Calculated properties

crystal & space group & case & theory & remark & result & measured \\
\hline
NaNbS2 & P63/mmc & +3% biaxial strain in the (10-10) plane, other dimensions held & PET-OMAD-S (machine-learned potential) & - & lowest optical phonon frequency at Γ (imaginary shown as negative) 42.52 cm^-1 & - \\
rhombohedral WTeO$_{6}$ & No. 148 & under biaxial strain of +2% in the (0001) plane & HSE06@PBE & - & calculated minimum direct band gap 3.196 eV & - \\
hexagonal potassium bismuthide & No. 194 & - & PET-OMAD-S+D3(BJ) (machine-learned potential) & - & incompressibility 13 GPa & - \\
TiSi2C3 & I-4m2 & -2% biaxial strain in the (001) plane & PBE & doubtful & static k value 16.3 & - \\
Mg3Zn4S2Se5 & R3m & - & PET-OMAD-S (machine-learned potential) & - & lowest optical phonon frequency at Γ (imaginary shown as negative) 27.03 cm^-1 & - \\
matlockite-type SrFCl & No. 129 & uniaxial [100] strain of +3% & PBE0@PBE & - & calculated bandgap energy 8.12 eV & - \\
Sn3TeSSe4 & Cm & - & r2SCAN & doubtful & orientationally averaged effective hole mass (harmonic average) 0.523 m0 & - \\
rhombohedral LiHV$_{2}$O$_{6}$ & No. 146 & - & r2SCAN & doubtful: it includes the strain energy of another functional's geometry & E$_{form}$ -2.12 eV per atom & - \\
Li4WO4 & I4/mmm & - & MACE-MPA-0 (machine-learned potential) & - & cell volume per atom 11.3 Å³/atom & - \\
K & Fm-3m & - & PBEsol & - & unit-cell edge length a 6.557 Å; crystallographic density D$_{x}$ 0.921 g cm⁻³; average nearest-neighbor distance 4.637 Å & K (bcc, Im-3m): density 870 kg/m³ (293 K) \\
B2 potassium bromide & - & under an applied pressure of 4 GPa & PBEsol & - & calculated minimum direct band gap 4.880 eV & KBr (rock salt, Fm-3m) at ambient pressure: band gap 7.4 eV (mostly low-temperature values) \\
BiSbO2Se2 & Cmmm & - & optB88-vdW & - & DOS near E$_{F}$ (about ±0.2 eV) 0.486 states/eV per atom & - \\
NiAg & R-3m & +2% biaxial strain in the (11-20) plane & PBE & - & out-of-plane strain normal to (11-20) -1.490 % & - \\
hexagonal Zr$_{3}$Si$_{3}$N$_{8}$ & No. 174 & at the lattice parameters of Ti$_{3}$Si$_{3}$N$_{8}$ & PBE & - & average nearest-neighbor distance 1.807 Å; average distance from the Zr site to its 4 nearest neighbors 2.047 Å & - \\
trigonal InAl$_{5}$N$_{3}$As$_{3}$ & No. 156 & - & PBE & - & E$_{form}$ -0.42 eV per atom & - \\
trigonal ordered InP$_{0.25}$As$_{0.5}$Sb$_{0.25}$ & No. 156 & ordered, space group P3m1, 40% unlike pairs & GFN1-xTB (tight binding) & - & energy relative to the P3m1 ordering with 20% unlike pairs 2.041 meV atom⁻¹ & - \\
GaAlO3 & Cm & -2.4% biaxial strain in the (100) plane & PBE0@PBE & - & calculated minimum direct band gap 6.056 eV & GaAlO3 (alloy, R-3c): band gap 6.45 eV (film, XPS energy-loss onset) \\
cubic ordered Mg$_{0.75}$Zn$_{0.25}$Te & No. 215 & - & TPSS & - & calculated bandgap energy 2.06 eV & - \\
CdZn3Se2Te2 & Pm & at 0.5 GPa & r2SCAN & - & unit-cell edge length a 5.945 Å; b lattice parameter 4.213 Å; lattice parameter c 8.527 Å; crystallographic density D$_{x}$ 5.611 g cm⁻³; average nearest-neighbor distance 2.527 Å; shortest bond length from Zn to its first coordination sphere 2.459 Å & - \\
RuRhGa2 & Fm-3m & - & PET-OMAD-S (machine-learned potential) & - & cell volume per atom 13.3 Å³/atom & - \\
trigonal HfNb$_{5}$C$_{3}$Ge$_{3}$ & No. 156 & - & PBE & - & DOS near E$_{F}$ (about ±0.4 eV) 0.712 states/eV per atom & - \\
rock salt lead(II) sulfide & - & - & LDA & - & incompressibility 66 GPa & bulk modulus 59.33 GPa (rock salt, single crystal, from stiffness constants) \\
V6PN2 & P-31m & P-31m order with 33% unlike pairs & PET-OMat-S (machine-learned potential) & - & maximum zone-centre vibrational frequency of the computational cell 628.5 cm^-1; ΔE relative to the P312 configuration -5.218 meV atom⁻¹ & - \\
Ti2TaN3 & Immm & - & AM05 & - & DOS near E$_{F}$ (about ±0.2 eV) 0.403 states/eV per atom & - \\
trigonal SnSi$_{5}$C$_{6}$ & No. 156 & under biaxial strain of -0.75% in the (10-10) plane & PBEsol & - & E(ε) − E(0) 2.012 meV atom⁻¹; average in-plane stress (tensile positive) -3.787 GPa & - \\
rhombohedral BaHgO$_{2}$ & No. 166 & - & SevenNet-l3i5 (machine-learned potential) & - & incompressibility 39 GPa & - \\
orthorhombic W$_{2}$TeO$_{9}$ & No. 65 & +4.5% shear, axes [100] and [001] & LDA & - & orientationally averaged effective hole mass (harmonic average) 1.681 m0 & - \\
tetragonal LiMgH$_{2}$ & No. 123 & - & MACE-MPA-0 (machine-learned potential) & - & cell volume per atom 11.7 Å³/atom & - \\
orthorhombic BiNbO$_{4}$ (bismuth niobate) & No. 65 & - & vdW-DF-cx & - & lowest optical phonon frequency at Γ (imaginary shown as negative) -163.4 cm^-1 & - \\
bismuth-I & - & - & PBE & - & crystallographic density D$_{x}$ 9.433 g cm⁻³; average nearest-neighbor distance 3.108 Å; unit-cell edge length a 4.581 Å; lattice parameter c 12.14 Å; average distance from the Bi site to its 6 nearest neighbors 3.345 Å & density 9.8 g/cm³ (A7, 293 K), a = 4.546, c = 11.862 Å (rhombohedral, 298 K) \\
Fe2Co6NiSi3 & I4/mmm & +1% uniaxial strain along [100] & vdW-DF-cx & - & magnetic moment 0.99 Bohr magnetons per atom & - \\
rhombohedral ordered Al$_{0.5}$In$_{0.5}$P$_{0.5}$As$_{0.5}$ & No. 160 & under biaxial strain of -0.8% in the (11-20) plane & r2SCAN & - & orientationally averaged effective hole mass (harmonic average) 0.225 m0 & - \\